CAM-B3LYP gives BiO(IO3) (Pca21) (on the r2SCAN+rVV10 structure) a calculated least direct gap of 6.71 eV.
RPBE predicts that CaO has a volume of 14.6 Å³/atom. In the lab, it shows a volume of 13.91 Å³/atom (diffraction).
B3LYP predicts that AlB2-type HoB2 has a volume of 12.1 Å³/atom. As measured, HoB2 (P6/mmm) has a volume of 11.85 Å³/atom (diffraction).
BEEF-vdW predicts that YNiAl (P-62m) has a volume of 18.4 Å³/atom.
revPBE+D3 predicts that CaZnOS (P63mc) has a lattice constant a of 3.727 Å and a lattice constant c of 11.303 Å. Experiment gives CaZnOS (P63mc) a = 3.757, c = 11.404 Å.
PET-MAD (a learned potential that was trained on r²SCAN), at its own relaxed structure and not DFT's predicts that hexagonal LaBr3 (P63/m) has a formation energy of -2.30 eV/atom. In experiments on LaBr3 (P63/m), the formation enthalpy is -208 kcal/mol (298 K).
r²SCAN0 predicts that chalcopyrite CuGaSe2 (I-42d) has a calculated least direct gap of 2.38 eV. As measured, it has a band gap of 1.7 eV (experimental value quoted from Samanta).
DFT-PBE gives C15 ZrCr2 (Fd-3m) an elastic constant C33 of 249 GPa, an elastic constant C44 of 58.4 GPa and an elastic constant C66 of 58.4 GPa.
SCAN predicts that zircon-type ZrSiO4 has a lattice constant a of 6.616 Å and a lattice constant c of 5.982 Å. Experimentally, it has a = 6.604, c = 5.978 Å (diffraction).
BLYP gives Sr2CuO2Cl2 (I4/mmm) a lattice constant a of 4.013 Å and a lattice constant c of 17.394 Å. In the lab, Sr2CuO2Cl2 (I4/mmm) shows a = 3.972, c = 15.613 Å (K2NiF4-type body-centred tetragonal, 300 K, neutron diffraction).
optB86b-vdW predicts that Cs2CrO4 (Pnma) has a lattice constant a of 8.404 Å, a lattice constant b of 6.253 Å and a lattice constant c of 11.122 Å. In the lab, it shows a = 8.363, b = 6.226, c = 11.135 Å (diffraction, on the paper's own axes).
PBE+D3 gives C15 NbCo2 (Fd-3m) a net magnetic moment of 0.00 μB/atom.